{"formula": "B2 caesium hydride", "case": "(1 1 0) facet, 10.9 Å film", "xc": "PBE", "distance between the film's outermost nuclei [Å]": 8.124, "shortest distance between two atoms [Å]": 3.182}
{"formula": "AuGaGeSe4", "sg": "I-4", "xc": "PBE", "lattice constant a [Å]": 5.775, "lattice constant c [Å]": 10.87, "density [g/cm³]": 6.003, "mean distance to the nearest neighbour [Å]": 2.461, "mean distance from Se to its 3 nearest neighbours [Å]": 2.506}
{"formula": "zinc metasilicate (ZnSiO₃)", "sg": "No. 44", "case": "neutral vacant Zn site, 30-atom cell", "xc": "HSEsol", "calculated widest gap near the Fermi level [eV]": 3.739, "calculated gap between filled and empty levels [eV]": 0.091, "net spin moment of the cell [μB]": 2, "largest spin moment on one atom [μB]": 0.416}
{"formula": "zincblende tin monocarbide", "xc": "PBEsol", "volume [Å³ per atom]": 16}
{"formula": "PtNi₃Al₄", "sg": "No. 123", "case": "substitutional Ag impurity at the Ni site (site 2 of 2), 16.7% Ag", "xc": "WC", "density of states within about 0.4 eV of the Fermi level [states/eV per atom]": 0.372}
{"formula": "GaAl2P2As", "sg": "Imm2", "case": "(010) surface, 7.8 Å film", "xc": "PET-OMAD-S (machine-learned potential)", "surface energy [J/m²]": 0.9}
{"formula": "sodium tetrahydridoborate (NaBH₄)", "sg": "No. 137", "case": "(0 0 1) facet, 5.8 Å film", "xc": "PBEsol", "distance between the film's outermost nuclei [Å]": 4.463, "shortest distance between two atoms [Å]": 1.230}
{"formula": "Ti2CO", "sg": "R-3m", "xc": "PBEsol", "volume [Å³ per atom]": 10}
{"formula": "RuNi₂Al₃", "sg": "No. 65", "xc": "PBEsol", "formation energy [eV per atom]": -0.7}
{"formula": "MgGaAlSe₄", "sg": "No. 82", "case": "neutral Ga antisite on the Al site, 35-atom cell, from the pure elements", "xc": "AM05", "remark": "doubtful: it includes the strain energy of another functional's geometry", "formation energy [eV]": 0.6}
{"formula": "InZrCN", "case": "slab model of the (110) surface, about 9 Å thick (on the ordered crystal's own axes), with Tl for the outermost In", "xc": "PBEsol", "work function [eV]": 3.3}
{"formula": "MoSTe", "sg": "No. 186", "case": "two-dimensional structure, 1 layer", "xc": "r²SCAN+rVV10", "remark": "doubtful", "ionization potential [eV]": 4.6}
{"formula": "ordered Si₀.₅Ge₀.₅", "sg": "No. 166", "case": "substitutional Ga impurity at the Si site, 1 in 14", "xc": "LDA", "substitution energy [eV]": 0.4}
{"formula": "ordered Ge₀.₅Si₀.₅O₂", "sg": "No. 20", "xc": "r²SCAN", "formation energy [eV per atom]": -2.4}
{"formula": "indium(II) telluride (InTe)", "sg": "No. 194", "case": "two-dimensional structure, 3 layers", "xc": "HSE06", "calculated smallest direct gap [eV]": 1.498, "expt.": "InTe (P63/mmc): band gap = 2.1 eV (film, 1 layer, scanning tunnelling spectroscopy)"}
{"formula": "diindium trioxide (In₂O₃)", "sg": "No. 12", "case": "(1 0 0) facet, 17.4 Å film", "xc": "HSE06@PBE", "calculated band gap [eV]": 2.1, "expt.": "bulk In2O3 (Ia-3): band gap = 2.8 eV (indirect)"}